DFT results

| Crystal | Symmetry | Case | Functional | Remark | Result | experiment |
|---|---|---|---|---|---|---|
| NaLiCdO2 | P3m1 | - | r2SCAN meta-GGA | - | lattice constant a 3.383 Å; cell parameter along the c axis 6.239 Å; calculated density 4.680 g cm⁻³; nearest-neighbor distance averaged over all atoms 2.144 Å | - |
| K2NaLiSSe | Pmm2 | (100)-plane biaxial strain: -0.5% | r2SCAN meta-GGA | - | lattice constant a 4.565 Å; cell length b 4.530 Å; cell parameter along the c axis 7.299 Å; calculated density 2.411 g cm⁻³; nearest-neighbor distance averaged over all atoms 2.894 Å; minimum first-shell coordination distance d_min of K 3.234 Å | - |
| TiBiSe2 | P-6m2 | - | r2SCAN meta-GGA | - | lattice constant a 3.557 Å; cell parameter along the c axis 9.002 Å; calculated density 6.983 g cm⁻³; nearest-neighbor distance averaged over all atoms 2.669 Å | - |
| 8H-SiC | P63mc | 2 GPa | r2SCAN meta-GGA | - | lattice constant a 3.070 Å; cell parameter along the c axis 20.08 Å; calculated density 3.250 g cm⁻³; nearest-neighbor distance averaged over all atoms 1.880 Å; minimum first-shell coordination distance d_min of Si 1.879 Å; longest Si bond length in the first coordination shell 1.888 Å | SiC (4-layer polytype, P63mc) at ambient pressure: density 3.21 g/cm³ (ceramic, sintered, mixed 4H/6H, powder with 0.6 wt% O); SiC (8H, P63mc) at ambient pressure: a = 3.079, c = 20.147 Å (300 K) |
| Mg2SiO4 | Cmc21 | 20 GPa | r2SCAN meta-GGA | - | lattice constant a 2.691 Å; cell length b 9.077 Å; cell parameter along the c axis 9.124 Å; calculated density 4.194 g cm⁻³; nearest-neighbor distance averaged over all atoms 1.805 Å; minimum first-shell coordination distance d_min of Si 1.681 Å | Mg2SiO4 (olivine, Pnma) at ambient pressure: density 3.2136 g/cm³ (298 K, X-ray diffraction) |
| η-AuSn4 | Ccce | +0.8% uniaxial strain along [001] | r2SCAN meta-GGA | - | lattice constant a 6.482 Å; cell length b 11.99 Å; cell parameter along the c axis 6.585 Å; calculated density 8.719 g cm⁻³; nearest-neighbor distance averaged over all atoms 2.892 Å; minimum first-shell coordination distance d_min of Au 2.892 Å | AuSn4 (Ccce): a = 6.516 Å (298 K, Bond X-ray diffractometry, on the paper's own axes); unstrained AuSn4 (η, PtSn4 type, Aea2): density 9.2 g/cm³ |
| Ir6Zn3Al2Ga | Immm | - | r2SCAN meta-GGA | - | lattice constant a 4.240 Å; cell length b 6.006 Å; cell parameter along the c axis 12.72 Å; calculated density 15.10 g cm⁻³; nearest-neighbor distance averaged over all atoms 2.590 Å; minimum first-shell coordination distance d_min of Zn 2.583 Å | - |
| Cs2GeP2 | Ibam | -1.2% biaxial strain in the (100) plane | HSE06 hybrid DFT | - | lattice constant a 7.658 Å; cell length b 14.17 Å; cell parameter along the c axis 6.325 Å; calculated density 3.874 g cm⁻³; nearest-neighbor distance averaged over all atoms 2.823 Å; minimum first-shell coordination distance d_min of Ge 2.354 Å | - |
| Hg5S4Se | R3m | - | r2SCAN meta-GGA | - | lattice constant a 4.226 Å; cell parameter along the c axis 51.83 Å; calculated density 7.521 g cm⁻³; nearest-neighbor distance averaged over all atoms 2.574 Å | - |
| CaPtGa2Sn | Fmm2 | - | r2SCAN meta-GGA | doubtful: the k-mesh, or the interpolation on it, may be too coarse | lattice constant a 6.033 Å; cell length b 6.044 Å | - |
| Mg3CdTeS3 | R3m | - | r2SCAN meta-GGA | - | lattice constant a 8.369 Å; cell parameter along the c axis 10.18 Å; calculated density 3.300 g cm⁻³; nearest-neighbor distance averaged over all atoms 2.523 Å; minimum first-shell coordination distance d_min of Mg 2.481 Å; longest Mg bond length in the first coordination shell 2.715 Å | - |
| SnGe5Si2 | Cmm2 | - | r2SCAN meta-GGA | - | lattice constant a 8.091 Å; cell length b 8.110 Å; cell parameter along the c axis 5.728 Å; calculated density 4.754 g cm⁻³; nearest-neighbor distance averaged over all atoms 2.458 Å | - |
| Pb3SnSeTe3 | P4/mmm | (001)-plane biaxial strain: +1% | r2SCAN meta-GGA | - | lattice constant a 4.579 Å; cell parameter along the c axis 12.82 Å; calculated density 7.429 g cm⁻³; nearest-neighbor distance averaged over all atoms 3.165 Å; minimum first-shell coordination distance d_min of Te 3.177 Å; longest Te bond length in the first coordination shell 3.300 Å | - |
| L12 Ni3Ge | - | under uniaxial strain of +0.8% in the [111] direction | r2SCAN meta-GGA | - | lattice constant a 3.537 Å; calculated density 9.332 g cm⁻³; nearest-neighbor distance averaged over all atoms 2.493 Å; minimum first-shell coordination distance d_min of Ge 2.493 Å; longest Ge bond length in the first coordination shell 2.510 Å; mean transverse strain ε_trans -0.206 % | unstrained Ni3Ge (Cu3Au type, Pm-3m): a = 3.567 Å |
| Nb3Cu2 | I4/mmm | - | r2SCAN meta-GGA | - | lattice constant a 3.290 Å; cell parameter along the c axis 14.46 Å; calculated density 8.612 g cm⁻³; nearest-neighbor distance averaged over all atoms 2.679 Å; average distance from Cu to its 14 nearest neighbors 2.880 Å | - |
| CaNiPN | P4/nmm | - | r2SCAN meta-GGA | - | lattice constant a 3.635 Å; cell parameter along the c axis 8.132 Å; calculated density 4.443 g cm⁻³; nearest-neighbor distance averaged over all atoms 1.967 Å | - |
| Ni3Sn4 | C2/m | 15 GPa | r2SCAN meta-GGA | - | lattice constant a 11.76 Å; cell length b 3.920 Å; cell parameter along the c axis 5.051 Å; calculated density 9.657 g cm⁻³; nearest-neighbor distance averaged over all atoms 2.502 Å; minimum first-shell coordination distance d_min of Ni 2.454 Å | Ni3Sn4 (C2/m): a = 12.214, b = 4.06, c = 5.219 Å (diffraction, on the paper's own axes); Ni3Sn4 (C2/m) at ambient pressure: density 8.65 g/cm³ (298 K) |
| Hf2Ru | P-3m1 | - | r2SCAN meta-GGA | - | lattice constant a 4.726 Å; cell parameter along the c axis 5.664 Å; calculated density 13.89 g cm⁻³; nearest-neighbor distance averaged over all atoms 2.788 Å | - |
| Co3Zn | P-6m2 | - | r2SCAN meta-GGA | - | lattice constant a 2.525 Å; cell parameter along the c axis 8.216 Å; calculated density 8.866 g cm⁻³; nearest-neighbor distance averaged over all atoms 2.464 Å | - |
| TiNi2In | Fm-3m | - | r2SCAN meta-GGA | - | lattice constant a 6.067 Å; calculated density 8.332 g cm⁻³; nearest-neighbor distance averaged over all atoms 2.627 Å | a = 6.098 Å (X-ray diffraction) |
| LiO8 | Cm | - | r2SCAN meta-GGA | - | lattice constant a 7.933 Å; cell length b 5.932 Å; cell parameter along the c axis 4.941 Å; calculated density 2.414 g cm⁻³; nearest-neighbor distance averaged over all atoms 1.315 Å; interaxial angle β in the conventional cell 127.0 ° | - |
| Ba6Se3TeS2 | C2/m | -2% biaxial strain in the (001) plane | r2SCAN meta-GGA | - | lattice constant a 14.53 Å; cell length b 6.539 Å; cell parameter along the c axis 9.515 Å; calculated density 4.852 g cm⁻³; nearest-neighbor distance averaged over all atoms 3.221 Å; minimum first-shell coordination distance d_min of Se 3.266 Å | - |
| Al3BP3As | Pmm2 | (001)-plane biaxial strain: +0.5% | r2SCAN meta-GGA | - | lattice constant a 3.726 Å; cell length b 7.552 Å; cell parameter along the c axis 5.316 Å; calculated density 2.882 g cm⁻³; nearest-neighbor distance averaged over all atoms 2.213 Å; minimum first-shell coordination distance d_min of B 2.017 Å | - |
| InSiTe3 | P-31m | - | r²SCAN+D3(BJ) | - | lattice constant a 7.074 Å; cell parameter along the c axis 7.215 Å; calculated density 5.584 g cm⁻³; nearest-neighbor distance averaged over all atoms 2.567 Å; ⟨d_NN⟩ for Te 2.506 Å | - |
| 15R-ZnS | - | under uniaxial strain of -1.5% in the [1-100] direction | r2SCAN meta-GGA | - | lattice constant a 3.770 Å; cell parameter along the c axis 46.92 Å; calculated density 4.157 g cm⁻³; nearest-neighbor distance averaged over all atoms 2.324 Å; minimum first-shell coordination distance d_min of S 2.323 Å; longest S bond length in the first coordination shell 2.336 Å | unstrained ZnS (15R, R3m): a = 3.82, c = 46.8 Å (hexagonal axes); unstrained ZnS (hexagonal, P63mc): density 3980 kg/m³, or 3.98 g/cm³ (298 K) |
| VIr3 | P63/mmc | - | r2SCAN meta-GGA | - | lattice constant a 5.425 Å; cell parameter along the c axis 4.325 Å; calculated density 18.91 g cm⁻³; nearest-neighbor distance averaged over all atoms 2.666 Å | - |
| CdSiN2 | I-42d | 10 GPa | r2SCAN meta-GGA | - | lattice constant a 4.742 Å; cell parameter along the c axis 7.982 Å; calculated density 6.236 g cm⁻³; nearest-neighbor distance averaged over all atoms 1.853 Å; minimum first-shell coordination distance d_min of N 1.724 Å; longest N bond length in the first coordination shell 1.724 Å | - |
| MgAuZn2Se4 | I-42m | (001)-plane biaxial strain: +2.4% | r2SCAN meta-GGA | - | lattice constant a 5.765 Å; cell parameter along the c axis 11.85 Å; calculated density 5.631 g cm⁻³; nearest-neighbor distance averaged over all atoms 2.492 Å; minimum first-shell coordination distance d_min of Zn 2.462 Å; longest Zn bond length in the first coordination shell 2.462 Å | - |
| Cs3TlF4 | R3m | (0001)-plane biaxial strain: +2% | HSE06 hybrid DFT | - | lattice constant a 8.716 Å; cell parameter along the c axis 10.19 Å; calculated density 5.048 g cm⁻³; nearest-neighbor distance averaged over all atoms 2.730 Å; minimum first-shell coordination distance d_min of Tl 2.431 Å; longest Tl bond length in the first coordination shell 2.431 Å | - |
| ScBi3S6 | R-3 | - | r2SCAN meta-GGA | - | lattice constant a 11.84 Å; cell parameter along the c axis 13.09 Å; calculated density 5.418 g cm⁻³; nearest-neighbor distance averaged over all atoms 2.605 Å; average distance from Bi to its 6 nearest neighbors 2.849 Å | - |
| La3AgO6 | P2/m | - | r2SCAN meta-GGA | - | lattice constant a 3.979 Å; cell length b 5.753 Å; cell parameter along the c axis 6.978 Å; calculated density 6.653 g cm⁻³; nearest-neighbor distance averaged over all atoms 2.182 Å; interaxial angle β in the conventional cell 104.2 ° | - |
| ZrCoZn | Cmcm | under uniaxial strain of +0.8% in the [001] direction | r2SCAN meta-GGA | - | lattice constant a 3.991 Å; cell length b 8.920 Å; cell parameter along the c axis 5.126 Å; calculated density 7.846 g cm⁻³; nearest-neighbor distance averaged over all atoms 2.567 Å; minimum first-shell coordination distance d_min of Zr 2.654 Å | - |